When orthorhombic La4N2Se3 (Pnnm, No. 58) (at the lattice parameters of La4N2S3) is calculated with GGA-PBE, the lowest optical phonon at the zone centre (negative if imaginary) is 27.39 cm⁻¹. We ran GGA-PBE on L12 TiPt3 (Pm-3m) (+0.5% biaxial strain in the (110) plane) and found that its volume is 15.4 Å³ per atom. In experiments on unstrained TiPt3 (Pm-3m), the volume is 14.80 Å³/atom (diffraction). When tetragonal CrZr2B2 (P4/mbm, No. 127) is calculated with r²SCAN (remark: not the ground state), the net magnetic moment is 0.35 μB per atom. When monoclinic Al8Cu2PtRu (C2, No. 5) ((001) biaxial strain, ε = +0.5%) is calculated with SevenNet-l3i5 (machine-learned potential), the energy relative to the unstrained cell is 0.251 meV/atom and the mean in-plane stress, positive in tension is 0.509 GPa. We ran LDA on hexagonal Cd2Cs2Cl3Br3 (P-6m2, No. 187) ((10-10) biaxial strain, ε = +3%) and found that its calculated smallest direct gap is 2.805 eV. When rhombohedral SnSb2P2I2 (R3m, No. 160) is calculated with GGA-PBE, the density of states within about 0.2 eV of the Fermi level is 0.607 states/eV per atom. We ran r²SCAN on tetragonal WTiN2 (P4/mmm, No. 123) (at the lattice parameters of TiNbN2) (remark: doubtful) and found that its mean Fermi velocity is 6.230 10⁵ m/s. When monoclinic TiWHf2O8 (C2/m, No. 12) ((010) biaxial strain, ε = +0.8%) is calculated with GGA-PBE (remark: doubtful), the density of states within about 0.4 eV of the Fermi level is 0.526 states/eV per atom.